DFT results

HSE12+SOC predicts that W4C3 in R-3m, #166 (same cell size and shape as V4C3) has a DOS within ~0.2 eV of EF of 0.298 states/eV per atom.

PET-OMat-S (machine-learned potential) predicts that Pt2LaSrP2 in P-3m1, #164 has an enthalpy of formation of -1.27 eV/atom.

rSCAN predicts that InPF6 in R-3, #148 has a theoretical energy gap of 5.23 eV.

Stillinger-Weber (force field) predicts that Cd8S6TeSe in Pm has a volume of 26.2 Å3/atom.

PET-OMAD-S (machine-learned potential) predicts that ordered ScAs0.5Sb0.5 in R-3m, #166 (biaxial ε∥ = +1.5%, (10-10) plane) has an elastic strain energy of 3.621 meV/atom and a mean in-plane stress σ∥ (positive = tensile) of 1.770 GPa.

r²SCAN gives NiCo2HfSi5 in P3m1, #156 (+1.6% [0001] uniaxial strain) a DOS within ~0.2 eV of EF of 0.347 states/eV per atom, an elastic strain energy of 1.945 meV/atom and a uniaxial stress (tension positive) of 2.975 GPa.

CHGNet 0.3.0 (machine-learned potential) predicts that Sc5Sb in Cmmm, #65 (under 1 GPa) has a volume of 23.0 Å3/atom.

LAK predicts that ordered Sn0.5Si0.5P in I-42d, #122 has a DOS within ~0.2 eV of EF of 0.140 states/eV per atom.

vdW-DF3-opt2 gives Ru4AgIr2 in Imm2, #44 (under 6 GPa) a DOS within ~0.2 eV of EF of 0.973 states/eV per atom.

GGA-PBEsol predicts that VAg8 in I4/mmm (spins alternating (101) planes) has a theoretical energy gap of 0.00 eV.

r²SCAN+D3(BJ) predicts that C10H6O6 in C2/c, #15 (under 4.5 GPa) has a volume of 8.3 Å3/atom. Experimentally, C10H6O6 (C2/c) at ambient pressure has a volume of 10.47 Å³/atom (296 K, diffraction).

r²SCAN+rVV10 predicts that SnTi4Se6Te4 in P3m1, #156 has an enthalpy of formation of -0.94 eV/atom.

SevenNet-l3i5 (machine-learned potential) gives BaInAlO4 in I4mm a volume of 13.7 Å3/atom.

r²SCAN predicts that Cd3Ag2Au4 in C2/m, #12 (biaxial ε∥ = -1.6%, (010) plane) has a lattice parameter along the a axis of 9.430 Å, a lattice parameter b of 3.095 Å, a unit-cell parameter c of 11.71 Å, a ρ of 13.36 g/cm³, a mean nearest-neighbour (NN) spacing of 2.809 Å and a shortest Cd–X distance (X in the first shell) of 2.742 Å.

HSE12 gives Mn6C2O in P-42_1m, #113 a net magnetic moment μ of 2.37 Bohr magnetons per atom.

r²SCAN gives PtCo2Fe5 in R3m, #160 a DOS within ~0.2 eV of EF of 0.559 states/eV per atom, a spin polarisation of the electronic states near the Fermi level of -51.05 % and a highest spin moment of any atom of 3.084 μB.

GGA-PBEsol predicts that Ga5CoFe4 in P4/mmm, #123 has a DOS within ~0.2 eV of EF of 0.972 states/eV per atom, a spin polarisation of the electronic states near the Fermi level of -66.42 %, a highest spin moment of any atom of 0.770 μB, a MAE per atom (> 0 for easy axis) of -0.006 meV/atom, a magnetocrystalline anisotropy constant K (K > 0 for an easy axis) of -0.089 MJ/m³ and an atomic orbital magnetic moment (most magnetic element) of 0.034 μB.

LDA gives ZrSnTe4 in Cmc21 (remark: doubtful: it includes the strain energy of another functional's geometry) an enthalpy of formation of -0.53 eV/atom.

r²SCAN gives AuScLu2O6 in P-1, #2 (same cell size and shape as Lu2ScCuO6) a median of the energy distribution of optical transitions of 8.178 eV.

r²SCAN+D3(BJ) predicts that W2TaS4Se2 in P3m1, #156 (biaxial ε∥ = +0.75%, (0001) plane) has a theoretical energy gap of 0.00 eV.

HSE gives Cu2SrGeS4 in P3_221, #154 (+4.5% axial strain along [11-20] at fixed cross-section) a theoretical direct band gap of 2.344 eV.

BEEF-vdW gives HgPd2Sc3 in P4/mmm, #123 a volume of 19.7 Å3/atom.

PET-OMat-S (machine-learned potential) gives Ga4B2N4AsP in Cm, #8 an enthalpy of formation of -0.34 eV/atom.

GGA-PBEsol predicts that Mn3CdSe2Te2 in R3m, #160 (under 2 GPa) (remark: not the ground state) has a DOS within ~0.2 eV of EF of 0.432 states/eV per atom, a spin polarisation of the electronic states near the Fermi level of -44.59 % and a highest spin moment of any atom of 4.285 μB.

r²SCAN gives Zn2PbCs2S4 in C2/m, #12 an enthalpy of formation of -1.07 eV/atom.

AM05 predicts that Nb2Se3 in P2_1/m, #11 ([001], [010] shear strain component = +4.5%) has a DOS within ~0.2 eV of EF of 0.514 states/eV per atom.

r²SCAN+D3(BJ) gives PtSrCl6 in R-3m, #166 a volume of 25.7 Å3/atom.

rev-vdW-DF2 gives manganese ditelluride in Cmce, #64 a DOS within ~0.2 eV of EF of 0.731 states/eV per atom, a spin polarisation of the electronic states near the Fermi level of -18.17 %, a highest spin moment of any atom of 2.881 μB, a MAE per atom (> 0 for easy axis) of 0.709 meV/atom, a magnetocrystalline anisotropy constant K (K > 0 for an easy axis) of 4.432 MJ/m³ and an atomic orbital magnetic moment (most magnetic element) of 0.072 μB. When MnTe2 (cubic, Pa-3) is measured, the ordered moment is 5 μB (for Mn, 4.2 K).

HSE predicts that AlScCs2C4O12 in P-1, #2 has an electron effective mass of 1.62 m₀.

GGA-PBEsol predicts that ScO2 in C2/m (-2.4% biaxial strain in the (001) plane) (remark: doubtful: two programs disagree under PBEsol) has an elastic strain energy of 12.39 meV/atom.

rev-vdW-DF2 gives W3Se5Te in Cm, #8 a theoretical direct band gap of 1.500 eV.

GGA-PBEsol predicts that NbYN2 in P6_3/mmc, #194 has a volume of 11.9 Å3/atom.